Computed values

HfZrN (Pmn2₁); MACE-MPA-0 (machine-learned potential) (remark: without LO-TO splitting); highest-frequency Γ mode without LO–TO splitting: 463 cm^-1
wurtzite magnesium oxide, under +3.38% shear between [11̄00] and [112̄0]; PET-OMAD-S (machine-learned potential) (remark: without LO-TO splitting); highest-frequency Γ mode without LO–TO splitting: 525 cm^-1 [experiment: unstrained MgO (rocksalt, Fm-3m): highest zone-centre phonon = 401 cm⁻¹ (powder, IR absorption)]
AlPO₄ (aluminum phosphate) (I4̄); GGA-PBEsol (remark: without LO-TO splitting); highest-frequency Γ mode without LO–TO splitting: 1093 cm^-1
Ga₈Te₂Se₃S₃ (Cm); PET-OMat-S+D3(BJ) (machine-learned potential) (remark: without LO-TO splitting); highest-frequency Γ mode without LO–TO splitting: 310 cm^-1
InSc₂N₃ (P3̄m1); r²SCAN (remark: without LO-TO splitting); highest-frequency Γ mode without LO–TO splitting: 633 cm^-1
R8 silicon (R3̄), (0001) plane strained biaxially by +1%; spline MEAM (force field) (remark: doubtful: this method may have relaxed the cell to another structure than the given one; without LO-TO splitting); highest-frequency Γ mode without LO–TO splitting: 553 cm^-1 [experiment: unstrained Si (diamond, Fd-3m): highest zone-centre phonon = 521 cm⁻¹ (Raman scattering)]
K₂S (potassium sulfide) (P6₃/mmc); GGA-PBEsol (remark: without LO-TO splitting); highest-frequency Γ mode without LO–TO splitting: 211 cm^-1
MgCdSeTe (P4/mmm); PET-OMAD-S (machine-learned potential) (remark: without LO-TO splitting); highest-frequency Γ mode without LO–TO splitting: 217 cm^-1
NaTaSe3 (R3c); GGA-PBEsol (remark: without LO-TO splitting); highest-frequency Γ mode without LO–TO splitting: 277 cm^-1
ZnTe (F-43m), +1.6% biaxial strain in the (001) plane; PBE+D3(BJ) (remark: without LO-TO splitting); highest-frequency Γ mode without LO–TO splitting: 195 cm^-1 [experiment: unstrained ZnTe (zinc blende, F-43m): highest zone-centre phonon = 177 cm⁻¹ (single crystal, 300 K, off-resonance Raman)]
ReW₃ (P2/m); EAM (force field) (remark: without LO-TO splitting); highest-frequency Γ mode without LO–TO splitting: 235 cm^-1
Cd₂SnPb₂Se₅ (R3m); PET-MAD-S 1.6 (machine-learned potential) (remark: without LO-TO splitting); highest-frequency Γ mode without LO–TO splitting: 171 cm^-1